DFT results

Ni3Ta2S8 in No. 12 by DFT (PBE) → formation energy per atom -0.74 eV per atom
LaY3P4 in No. 166 by r²SCAN+rVV10 → formation energy per atom -1.75 eV per atom
EuTa3N5 in No. 63 by DFT (r2SCAN) → formation energy per atom -1.35 eV per atom
iron(III) chloride in No. 58 by r²SCAN+U+rVV10 → density 3.14 g/cm³; vs expt.: FeCl3 (R-3): density 2.898 g/cm³ (298 K)
bismuth oxide fluoride in No. 62 by r²SCAN+D4 → volume per atom 14.4 Å³/atom; vs expt.: BiOF (P4/nmm): volume 14.66 Å³/atom (diffraction)
CuTaO2I2 in No. 63 by r²SCAN+rVV10 → density 6.97 g/cm³, energy relative to competing phases 20 meV atom⁻¹, E_coh per atom 5.14 eV per atom
tetragonal Ruddlesden-Popper Sr3Hf2O7 by DFT (PBE) → magnetic moment 0.00 μ_B/atom
La8Sb3I8 in No. 164 by DFT (r2SCAN) → density 5.22 g/cm³, energy relative to competing phases 28 meV atom⁻¹, E_coh per atom 4.14 eV per atom, total DOS at the Fermi energy 0.35 per eV per atom